Computed values

We ran r2SCAN meta-GGA on SrCaPt3Zn (space group R3m) (-1.5% uniaxial strain along [1-100]) (remark: without LO-TO splitting) and found that its highest phonon wavenumber at q = 0 (without LO–TO splitting) is 219 1/cm. When NbGa (space group Cmcm) (-1.5% biaxial strain in the (010) plane) is calculated with HSE06 hybrid DFT (remark: without LO-TO splitting), the highest phonon wavenumber at q = 0 (without LO–TO splitting) is 317 1/cm. When AlGaInP3 (space group P3m1) is calculated with r2SCAN meta-GGA (remark: without LO-TO splitting), the highest phonon wavenumber at q = 0 (without LO–TO splitting) is 442 1/cm. When La2Rh (space group R-3m) is calculated with SevenNet-0 (machine-learned potential) (remark: without LO-TO splitting), the highest phonon wavenumber at q = 0 (without LO–TO splitting) is 113 1/cm. We ran DFT (PBEsol) on Cd2Pb2SSeTe2 (space group Pm) (remark: without LO-TO splitting) and found that its highest phonon wavenumber at q = 0 (without LO–TO splitting) is 184 1/cm. When 2H-BaNiO3 (under biaxial strain of +3% in the (0001) plane) is calculated with DFT (PBEsol) (remark: without LO-TO splitting), the highest phonon wavenumber at q = 0 (without LO–TO splitting) is 634 1/cm. We ran r2SCAN meta-GGA on La6MoO12 (space group R-3) (under 2 GPa pressure) (remark: without LO-TO splitting) and found that its highest phonon wavenumber at q = 0 (without LO–TO splitting) is 732 1/cm. We ran PET-OMat-S (machine-learned potential) on NZnZr2 (space group R-3m) (remark: without LO-TO splitting) and found that its highest phonon wavenumber at q = 0 (without LO–TO splitting) is 506 1/cm. When BeS4Te2Zn5 (space group Cm) is calculated with PET-MAD-S 1.6 (machine-learned potential) (remark: without LO-TO splitting), the highest phonon wavenumber at q = 0 (without LO–TO splitting) is 496 1/cm. We ran DFT (PBEsol) on Ge2Si2WZr (space group C2/m) (remark: without LO-TO splitting) and found that its highest phonon wavenumber at q = 0 (without LO–TO splitting) is 317 1/cm. When CN4Si2 (space group Aea2) (strained +1.5% in shear between [001] and [100]) is calculated with DFT (PBEsol) (remark: without LO-TO splitting), the highest phonon wavenumber at q = 0 (without LO–TO splitting) is 2307 1/cm. When In4P4SeZn (space group R3m) is calculated with PET-OMat-S (machine-learned potential) (remark: without LO-TO splitting), the highest phonon wavenumber at q = 0 (without LO–TO splitting) is 338 1/cm. We ran r2SCAN+rVV10 on MoNi2 (space group C2/c) (remark: without LO-TO splitting) and found that its highest phonon wavenumber at q = 0 (without LO–TO splitting) is 276 1/cm. When KS2Y (space group R-3m) is calculated with r2SCAN meta-GGA (remark: without LO-TO splitting), the highest phonon wavenumber at q = 0 (without LO–TO splitting) is 274 1/cm. We ran r2SCAN meta-GGA on chalcostibite CuS2Sb (space group Pnma) (under biaxial strain of -1.5% in the (001) plane) (remark: without LO-TO splitting) and found that its highest phonon wavenumber at q = 0 (without LO–TO splitting) is 348 1/cm. Experimentally, CuS2Sb (chalcostibite, Pnma) has a highest zone-centre phonon of 335 cm⁻¹ (film, Raman). When CoGeMnZr (space group F-43m) (under biaxial strain of -3% in the (001) plane) is calculated with SevenNet-0 (machine-learned potential) (remark: without LO-TO splitting), the highest phonon wavenumber at q = 0 (without LO–TO splitting) is 217 1/cm.